With SevenNet-0 (machine-learned potential), we obtain for a 2D slab of germanium(II) selenide (+0.8% uniaxial strain along a shortest lattice vector) a total energy per atom referenced to zero strain of 0.119 meV per atom and a uniaxial membrane stress (negative in compression) of 0.117 N/m.
With PBEsol, we obtain for K2CuLaCl6 (Fm-3m) (at 8 GPa) a unit-cell edge length a of 9.832 Å, a calculated density of 3.448 g/cm³, a mean nearest-neighbour distance of 2.570 Å, a smallest first-neighbour distance of copper of 2.305 Å, a maximum first-shell Cu–neighbour separation r_max of 2.305 Å and a ΔV/V_0 of -14.99 %.
Calculations on Cd2Zn2S3Se (No. 156) (+3.6% uniaxial strain along [1-100], other dimensions held) with HSE06@PBE yield a theoretical E_g (direct) of 1.539 eV.
Calculations on thallium hexachlorostannate (No. 225) with r2SCAN yield a mean atomic volume of 28.0 A^3/atom. As measured, it has a volume of 27.53 Å³/atom (diffraction).
With PET-MAD-S 1.6 (machine-learned potential), we obtain for V6AlSiC4 (P-6m2) (remark: without LO-TO splitting) an ω_max(Γ) of 683 1/cm.
With LDA, we obtain for MoAg (P4/mmm) (+1.2% biaxial strain in the (001) plane) (remark: doubtful) a total energy per atom referenced to zero strain of 5.427 meV per atom.
With PBE, we obtain for Ca2RuNbO6 (No. 87) a magnetization M of 0.10 μ_B/atom.
With PBE, we obtain for a 2D slab of stannous selenide an E_vac − E_VBM of 4.38 eV.
With PBE, we obtain for sodium tetrafluoroaurate(III) (No. 140) (+2% biaxial strain in the (110) plane) (remark: doubtful) an average electron effective mass of 2.81 m_0.
With rev-vdW-DF2, we obtain for In2GaAl3P2N4 (No. 1) (+1.2% biaxial strain in the (001) plane) an average electron effective mass of 0.15 m_0.
With GW (G₀W₀@LDA), we obtain for KNbO3 (P4mm) (-2.4% biaxial strain in the (001) plane, other dimensions held) a theoretical band-gap energy of 3.16 eV.
Calculations on Zr2CN (No. 156) with PW91 yield a theoretical band-gap energy of 0.00 eV.
Calculations on a 2D slab of platinum disulphide (on the lattice of PtSe2) with PBE yield an electron affinity of 4.84 eV.
Calculations on ZrSeTe (No. 187) with vdW-DF yield a mean atomic volume of 31.7 A^3/atom.
Calculations on NbWSSe3 (No. 156) (+2% biaxial strain in the (0001) plane) with PBE yield a density of states within about 0.2 eV of the Fermi energy of 0.497 states/eV per atom.
With PBEsol, we obtain for ordered NiGe0.5Si0.5 (No. 4) (-2.4% biaxial strain in the (001) plane) a unit-cell edge length a of 4.476 Å, a length of lattice vector b of 4.417 Å, a unit cell dimension c of 4.789 Å, a calculated density of 7.653 g/cm³, a mean nearest-neighbour distance of 2.342 Å and a smallest first-neighbour distance of silicon of 2.317 Å.
With PBE, we obtain for hexagonal La2O3 (P-3m1) (+1% uniaxial strain along [0001]) (remark: doubtful) a hole effective mass m_h* harmonically averaged over directions of 1.874 m_0.
With SevenNet-l3i5 (machine-learned potential), we obtain for Al2NP (No. 156) (-0.5% biaxial strain in the (0001) plane) a total energy per atom referenced to zero strain of 0.478 meV per atom and a mean in-plane normal stress in the tension-positive convention of -1.048 GPa.
With PBEsol, we obtain for Heusler MnCo2Sb an average v_F of 3.463 10⁵ m/s, a maximum spin magnetic moment on a single atom of 3.404 μB, a free-carrier plasma energy averaged over all directions of 5.105 eV and a ⟨ρλ⟩ (orientational average) of 12.95 10⁻¹⁶ Ω m².
With PBEsol, we obtain for titanium (No. 229) a calculated density of 4.807 g/cm³, a mean nearest-neighbour distance of 2.780 Å, a unit-cell edge length a of 3.210 Å and a shortest Ti nearest-neighbor distance of 2.780 Å. In experiments on it, the density is 4.32 g/cm³ (β, high-temperature phase, measurement temperature unclear) and a = 3.32 Å (bcc).
With PBE, we obtain for HfTaCSn (Pmm2) (on the lattice of GeTaCSn) a mean nearest-neighbour distance of 2.231 Å and a mean distance d_avg of the 4 nearest atoms from the Hf site of 2.835 Å.
Calculations on ZrSSe (P3m1) (on the lattice of SnSSe) with GW (G₀W₀@PBE) yield a theoretical E_g (direct) of 2.011 eV.
With PBE+U, we obtain for V4O3F9 (C2) a magnetization M of 0.31 μ_B/atom.
With PBE0, we obtain for indium monoantimonide (No. 216) (on the lattice of GaSb) a theoretical band-gap energy of 2.09 eV. In experiments on unstrained InSb (zincblende, F-43m), the band gap is 0.17 eV (300 K).